{"compound": "WMoS2Se2", "space_group": "P-6m2", "system": "+1.5% uniaxial strain along [1-100]", "measured": "WMoS2Se2 (alloy, P63/mmc): optical gap = 1.74 eV (nanostructure, UV-Vis absorbance)", "method": "LDA", "computed minimum direct band gap [eV]": 1.085}